[DFT (PBEsol)] Ga2TeS (Fmmm): formation energy = -0.30 eV/atom
[GFN1-xTB (tight binding)] SnSi4C5 (R3m), +1% biaxial strain in the (10-10) plane: hole mass (harmonic mean over directions) = 1.006 m_e, energy relative to the unstrained cell = 3.081 meV/atom, mean in-plane stress, positive in tension = 4.179 GPa
[SevenNet-l3i5 (machine-learned potential)] InAl2P3 (P3m1), on the lattice of InAl2As3: elastic constant C44 = 34.55 GPa
[PW91] LaRu3Si2 (P6/mmm), P63/mcm before relaxation (remark: doubtful: it includes the strain energy of another functional's geometry): energy relative to the P6/mmm structure = 1.14 meV/atom
[PET-MAD-S 1.6 (machine-learned potential)] TeMoO6 (P4/mmm): volume = 13.6 Å³/atom
[DFT-LDA] B6NSb5 (P3m1): density of states within about 0.4 eV of the Fermi level = 0.105 states/eV per atom
[TASK] Cu2GaAlO4 (Pnnm) (remark: doubtful): hole mass (harmonic mean over directions) = 4.133 m_e
[SevenNet-0 (machine-learned potential)] Ca3NAs (Pm-3m), in the Ca3NP lattice: lowest optical phonon at the zone centre (negative if imaginary) = 92.14 cm⁻¹
[PET-MAD-S 1.6 (machine-learned potential)] Ge7C (P3m1), -1.6% (0001) biaxial strain: energy relative to the unstrained cell = 5.793 meV/atom, mean in-plane stress, positive in tension = -2.954 GPa
[DFT (PBE)] HfSnS4 (Imma), -1.5% (010) biaxial strain: calculated band gap = 0.17 eV
[PBE+D3(BJ)] HfTaSi2O8 (C2/m), -2.25% (100) biaxial strain: energy relative to the unstrained cell = 14.41 meV/atom, mean in-plane stress, positive in tension = -8.466 GPa
[DFT (PBEsol)] Ba2TiSnO6 (Fm-3m), at p = 4 GPa (remark: without LO-TO splitting): highest zone-center phonon frequency = 775 cm-1
[DFT-LDA] C40 tantalum disilicide (P6422), -2.25% (11-20) biaxial strain: calculated band gap = 0.00 eV; vs measured: unstrained TaSi2 (P6422): band gap = 0 eV (a metal, no gap)
[DFT (PBEsol)] ZrMoCS (P-6m2), P-6m2 order with 100% unlike pairs: density of states within about 0.4 eV of the Fermi level = 0.493 states/eV per atom
[LAK] HfTiO4 (P-4m2) (remark: doubtful: it includes the strain energy of another functional's geometry): formation energy = -3.55 eV/atom; vs measured: HfTiO4 (orthorhombic alpha-PbO2 type, disordered, Pbcn): formation enthalpy = -2034 kJ/mol (powder, 298 K, oxide-melt solution calorimetry with tabulated oxide enthalpies)
[DFT (PBE)] Y2HfZrO7 (Cm): mean distance from the Zr site to its 5 nearest neighbours = 2.056 Å
[DFT (PBE)] GaAlNP (P3m1): lowest optical phonon at the zone centre (negative if imaginary) = 75.76 cm⁻¹
[PBE+D3] La2Ag4MgTl (P4/mmm): calculated band gap = 0.00 eV
[DFT (PBE)] PtNiSi (F-43m), at p = 10 GPa: lowest optical phonon at the zone centre (negative if imaginary) = 204.3 cm⁻¹
[DFT (PBEsol)] Ru3Co3Ni (R3m), -1.5% uniaxial deformation along [0001]: lattice constant a = 2.591 Å, lattice constant c = 42.41 Å, density = 10.88 g/cm³, mean distance to the nearest neighbour = 2.470 Å, shortest distance from Co to its first shell of neighbours = 2.403 Å, longest distance from Co to its first shell of neighbours = 2.591 Å
[DFT (PBE)] Ni7Ga2Ge2 (P-6m2): formation energy = -0.29 eV/atom
[PET-OMat-S (machine-learned potential)] MgY2NiAg (Cmmm): shear modulus (Hill average) = 21.22 GPa, Young's modulus (Hill average) = 56.98 GPa, Poisson's ratio (Hill average) = 0.343, longitudinal speed of sound in a polycrystal = 4.035 km/s, transverse speed of sound in a polycrystal = 1.974 km/s, elastic Debye temperature = 233.9 K
[PBE+D3(BJ)] Bi2Sb2S3Te3 (R3m), +1% biaxial strain in the (001) plane: lattice constant a = 4.176 Å, lattice constant c = 56.46 Å, density = 6.660 g/cm³, mean distance to the nearest neighbour = 2.921 Å, shortest distance from Bi to its first shell of neighbours = 2.776 Å, longest distance from Bi to its first shell of neighbours = 3.036 Å
[r2SCAN meta-GGA] GaAl2As3 (P3m1), +1% (11-20) biaxial strain: volume = 23.2 Å³/atom
[TPSS] α-beryllium chloride (Ibam): calculated band gap = 6.89 eV
[DFT (PBEsol)] WTi3Si4 (Pmm2), +1% equibiaxial strain in (010), other strain components zero: mean distance to the nearest neighbour = 2.619 Å, shortest distance from Si to its first shell of neighbours = 2.598 Å, longest distance from Si to its first shell of neighbours = 3.001 Å
[DFT (PBEsol)] Ga2AlBP4 (Pm), -1.5% (001) biaxial strain: lattice constant a = 6.009 Å, lattice constant b = 3.599 Å, lattice constant c = 6.450 Å, density = 3.585 g/cm³, mean distance to the nearest neighbour = 2.153 Å, shortest distance from Al to its first shell of neighbours = 2.296 Å
[PET-OMat-S (machine-learned potential)] NaSb (P21/c): volume = 30.6 Å³/atom; vs measured: volume = 29.80 Å³/atom (diffraction)
[HSE06 hybrid DFT] beta-silicon nitride (P63/m): calculated band gap = 5.78 eV; vs measured: Si3N4 (amorphous): band gap = 5.0 eV (298 K)
[DFT (PBEsol)] CdZn3S3Se (P3m1), +4.5% biaxial strain in the (0001) plane: strain normal to the (0001) plane = -2.918 %
[DFT (PBEsol)] Fe2PtNi5 (P4/mmm), -0.5% uniaxial deformation along [001]: volume = 11.3 Å³/atom
[PET-OMat-S (machine-learned potential)] W4Mo (C2/m), +2.4% biaxial strain in the (100) plane: volume = 16.6 Å³/atom